Task: estimate the r2SCAN+rVV10 result for tetragonal lithium gadolinium gallium selenide Li2GdGaSe4 (I-42m, no. 121).
Answer: theoretical lowest direct bandgap 1.37 eV

Task: estimate the DFT-r2SCAN result for orthorhombic vanadium nickel boride VNiB (Pnma, no. 62).
Answer: modulus of rigidity (G) 179.1 GPa and Young's modulus E 443 GPa

Task: estimate the DFT-PBE result for hexagonal barium uranium nitride BaUN2 (P63/mmc, no. 194).
Answer: site magnetic moment (max.) 1.07 μ_B, magnetisation μ0M 0.27 T, unsigned degree of spin polarisation at EF 74 % and FM stabilisation energy against the most favourable competing order 8 meV per magnetic atom

Task: estimate the DFT-r2SCAN result for orthorhombic La5Ni2Sn intermetallic (Cmcm, no. 63).
Answer: atomic volume 29 Å3/atom

Q: What does DFT-r2SCAN give for BaSrPtH6 (C2221)?
A: The total magnetic moment per atom is 0.0 μ_B/atom.

Q: What does DFT-r2SCAN give for orthorhombic sodium titanium oxide Na5Ti3O8 (F222, no. 22) (remark: the magnetic order is undecided)?
A: The total magnetic moment per atom is 0.1 μ_B/atom.

Experimentally, MnRhGe (Ima2) has a volume of 14.71 Å³/atom (diffraction).
Q: What does DFT-r2SCAN give for MnRhGe (P-62m)?
A: The atomic volume is 15 Å3/atom.

Q: What does r2SCAN+rVV10 give for tetragonal Gd2Cu4GeSi3 (P4mm, no. 99)?
A: The atomic volume is 16 Å3/atom.